{"formula": "rutile (TiO2)", "case": "biaxial ε_∥ = +2.4%, (110) plane", "xc": "GGA-PBE", "cell volume per atom [A^3/atom]": 11.1, "experimental value": "unstrained TiO2 (P42/mnm): volume 10.41 Å³/atom (diffraction)"}
{"formula": "TaNbS5 (tantalum niobium sulfide)", "sg": "No. 38", "xc": "PW91", "remark": "doubtful: it includes the strain energy of another functional's geometry", "formation energy per atom [eV per atom]": -0.64}
{"formula": "trigonal Te", "sg": "P3121", "case": "-1.6% biaxial strain in the (0001) plane", "xc": "PBE+D3", "strain energy [meV per atom]": 2.800, "mean in-plane stress (negative in compression) [GPa]": -0.733}
{"formula": "Sn5SSe2Te2", "sg": "Cm", "xc": "GGA-PBEsol", "formation energy per atom [eV per atom]": -0.38}
{"formula": "Y6ScInN8", "sg": "C2/m", "case": "+3% uniaxial strain along [100]", "xc": "r²SCAN", "cell length a [Å]": 22.91, "cell length b [Å]": 3.396, "unit-cell edge length c [Å]": 5.902, "calculated density [g/cc]": 5.854, "mean NN distance [Å]": 2.401, "shortest Y nearest-neighbour distance [Å]": 2.390}
{"formula": "tetragonal PbTiO3", "case": "uniaxial [001] strain of -0.8%", "xc": "GGA-PBE", "theoretical smallest direct gap [eV]": 2.900}
{"formula": "LiNbSe3", "sg": "R-3c", "xc": "r²SCAN", "cell volume per atom [A^3/atom]": 22.6}
{"formula": "SnGe9Si6", "sg": "No. 156", "xc": "DFT-LDA", "theoretical band gap [eV]": 0.00}
{"formula": "In7P5As2", "sg": "No. 160", "case": "uniaxial [0001] strain of -2.4%", "xc": "GGA-PBEsol", "strain energy [meV per atom]": 4.822, "σ (uniaxial, tension positive) [GPa]": -2.418}
{"formula": "AgTiS2 (silver titanium sulfide)", "sg": "No. 160", "xc": "revPBE", "electronic density of states near the Fermi level (within about 0.2 eV) [states/eV per atom]": 0.586, "average Fermi velocity [10⁵ m/s]": 3.289}
{"formula": "HfSnS2Se2", "sg": "No. 156", "xc": "rVV10", "cell volume per atom [A^3/atom]": 25.1}
{"formula": "CdZnTe2", "sg": "P3m1", "xc": "GGA-PBEsol", "theoretical smallest direct gap [eV]": 0.711}
{"formula": "Hf4ZrN5 (hafnium zirconium nitride)", "sg": "No. 71", "xc": "r²SCAN", "largest Hf–ligand distance in the first coordination shell [Å]": 2.270}
{"formula": "MgMnSe2 (magnesium manganese selenide)", "sg": "No. 164", "xc": "SCAN", "remark": "not the ground state", "magnetization M [μB per atom]": 1.25}
{"formula": "Ti-Mn-Ga compound TiMnGa2", "sg": "No. 65", "case": "biaxial ε_∥ = +2.25%, (001) plane", "xc": "GGA-PBEsol", "magnetization M [μB per atom]": 0.60}
{"formula": "perovskite RbMnF3", "case": "biaxial ε_∥ = -1.5%, (001) plane", "xc": "GGA-PBEsol", "remark": "doubtful", "hole eff. mass (directional harmonic avg.) [m_e]": 2.679}